Calculated properties

1. ZnAs2 [P21/c, monoclinic]: rVV10 energy of formation -0.12 eV/atom; vs expt.: formation enthalpy = -73.61 kJ/mol (emf of a molten-salt cell)
2. hexagonal ReB2 [P63/mmc]: rev-vdW-DF2 energy of formation -0.43 eV/atom
3. Cs2HgSe2 [Pbam, orthorhombic]: HSE06 energy of formation -1.00 eV/atom
4. Tm2CdS4 thiospinel: LAK energy of formation -1.99 eV/atom
5. rock-salt GdN: BEEF-vdW energy of formation -1.53 eV/atom; vs expt.: formation enthalpy = -331 kJ/mol (rock salt)
6. NaClO3 [P213, cubic]: PET-OMat (a learned potential that was trained on PBE), at its own relaxed structure and not DFT's energy of formation -0.66 eV/atom; vs expt.: formation enthalpy = -83.6 kcal/mol (291 K)
7. La2O2Te [I4/mmm, tetragonal]: r²SCANh energy of formation -3.35 eV/atom
8. CaSnSiO5 [C2/c, monoclinic]: r²SCAN0 energy of formation -2.78 eV/atom